DFT results

At the MACE-MPA-0+D3(BJ) (machine-learned potential) level, 3R-WS₂ (R3m) (-1.6% uniaxial strain along [11-20]) shows an average volume per atom of 17.5 Å3/atom. In the lab, unstrained WS2 (R3m) shows a volume of 17.74 Å³/atom (diffraction). At the PBEsol+D3(BJ) level, trigonal ordered HgSe₀.₅Te₀.₅ (P3m1) shows a theoretical band-gap energy of 0.00 eV. At the PET-OMat-S (machine-learned potential) level, monoclinic ordered Zr₀.₅Ti₀.₅Ge₀.₅Si₁.₅ (C2) shows an average volume per atom of 16.0 Å3/atom. At the TPSS level, tetragonal Ba₃ZrTi₂O₉ (P4mm) shows a theoretical smallest direct gap of 2.117 eV. At the DFT (PBEsol) level, wurtzite GaSb (P63mc) (started as wurtzite) (remark: doubtful: the gap is so narrow that the bands may be crossed or inverted) shows a theoretical smallest direct gap of 0.069 eV. Experimentally, GaSb (P63mc) has a band gap of 0.84 eV (nanostructure, monochromated valence EELS onset). At the PBE+D3(BJ) level, rhombohedral BiScSeTe₂ (R3m) shows a formation energy from the elements of -0.82 eV/atom. At the DFT (PBEsol) level, orthorhombic FeBiCl (Pmn2₁) shows an average volume per atom of 21.4 Å3/atom. According to DFT (PBEsol), monoclinic ZnV₂O₆ (C2) has an average volume per atom of 13.2 Å3/atom. Experimentally, it has a volume of 11.07 Å³/atom (diffraction).